Calculated properties

- Co2NiGa in P4/mmm: DFT (PBEsol) V/N 11.1 Å³/atom
- Nb8Sn3AuC4 in Imm2, at 1.5 GPa: PET-OMAD-S (machine-learned potential) V/N 15.2 Å³/atom
- Ru2BiO6 in P-31m, #162: OFR2 V/N 12.5 Å³/atom
- Nb3TaMo4 in P4/mmm: rMS-RPBEl V/N 16.6 Å³/atom
- AgGaTe2 in Amm2, #38: SevenNet-l3i5 (machine-learned potential) V/N 32.2 Å³/atom [measured: AgGaTe2 (I-42d): volume 29.51 Å³/atom (diffraction)]
- Co2Cu in I4/mcm, #140: EAM (force field) V/N 12.1 Å³/atom
- AgCuSe in P6_3/mmc, #194: DFT-LDA V/N 16.4 Å³/atom [measured: AgCuSe (Pmmn): volume 17.57 Å³/atom (diffraction)]
- Mg3SnSe2Te2 in R3m, #160: r2SCAN meta-GGA V/N 25.0 Å³/atom
- KTlAu2I4 in I222, #23, (010) biaxial strain, ε = -2.4%: r2SCAN meta-GGA V/N 38.5 Å³/atom
- Fe5Co2Pt in R3m, #160: r2SCAN meta-GGA V/N 12.2 Å³/atom
- BaSrRhGe in R3m, #160, (0001) biaxial strain, ε = -1%: r2SCAN meta-GGA V/N 34.6 Å³/atom
- CaZrN2O8 in P-3, #147: r2SCAN meta-GGA V/N 11.0 Å³/atom